Calculated properties

| formula | symmetry | system | measured | theory | remark | cell volume per atom [Å³ per atom] |
|---|---|---|---|---|---|---|
| lanthanum cobalt carbide LaCo2C2 | I4/mmm, no. 139 | - | - | SevenNet-l3i5 (machine-learned potential) | - | 13 |
| Ta3Nb2Ru5 | P4/mmm | - | - | DFT (PBEsol) | - | 16 |
| beryllium zinc cadmium selenide Be2ZnCd3Se6 | P1, no. 1 | - | - | DFT (PBEsol) | - | 23 |
| WCrS2Se2 | P3m1 | -2% biaxial strain in the (0001) plane | - | PBE+D3(BJ) | - | 17 |
| Li-Zr-Pt compound LiZrPt2 | Fm-3m, no. 225 | at a pressure of 2 GPa | - | r2SCAN meta-GGA | - | 16 |
| Nb-Pb-Sn compound Nb6PbSn | Pm-3, no. 200 | - | - | DFT (PBE) | - | 19 |
| GaPb2SbO6 | P4/mmm, no. 123 | - | - | MACE-MPA-0 (machine-learned potential) | - | 13 |
| double perovskite NiMnSm2O6 | - | - | - | PBE+U | - | 12 |
| nickel manganese oxide NiMn3O7 | R-3, no. 148 | - | - | PBE+U | - | 11 |
| magnesium cadmium cobalt oxide MgCdCo2O4 | Pm, no. 6 | - | - | DFT (PBE) | not the ground state | 13 |
| Ru-Cu-Al compound RuCuAl4 | P4/nmm, no. 129 | under biaxial strain of +2% in the (001) plane | - | r2SCAN meta-GGA | - | 17 |
| rock-salt PbTe | Fm-3m | at 1.5 GPa | PbTe (Fm-3m) at ambient pressure: volume 33.61 Å³/atom (298 K, diffraction) | r2SCAN meta-GGA | - | 34 |
| gallium aluminum phosphide Ga3AlP4 | Pmm2, no. 25 | - | - | DFT (PBEsol) | - | 20 |
| SnW3Se6Te2 | P-6m2, no. 187 | - | - | rev-vdW-DF2 | - | 23 |
| rock-salt VC | Fm-3m, no. 225 | at a pressure of 5 GPa | VC (Fm-3m) at ambient pressure: volume 9.14 Å³/atom (diffraction) | PET-MAD-S 1.6 (machine-learned potential) | - | 9 |
| Mn-Ni-Zn compound Mn2NiZn | P4/mmm, no. 123 | - | - | PET-OMat-S (machine-learned potential) | - | 13 |
| Ga4PAsSb2 | Cm, no. 8 | under biaxial strain of -0.8% in the (001) plane | - | DFT (PBEsol) | - | 24 |
| titanium tungsten oxide TiWO5 | Amm2, no. 38 | - | - | DFT (PBEsol) | - | 13 |
| Hg2SeTe | R3m, no. 160 | - | - | AM05 | - | 32 |
| Mg6SSe5 | P3m1, no. 156 | - | - | DFT (PBEsol) | - | 26 |
| Ge5Si9 | C2 | +1.6% biaxial strain in the (001) plane | - | r2SCAN meta-GGA | - | 22 |
| GeSc2Se2Te2 | Imm2 | - | - | DFT (PBEsol) | - | 26 |
| InAlAsBi | Pmm2 | -3% biaxial strain in the (100) plane | - | PBEsol+D3 | - | 29 |
| HfWSi2 | Pmmm | at 3 GPa | - | DFT-LDA | - | 15 |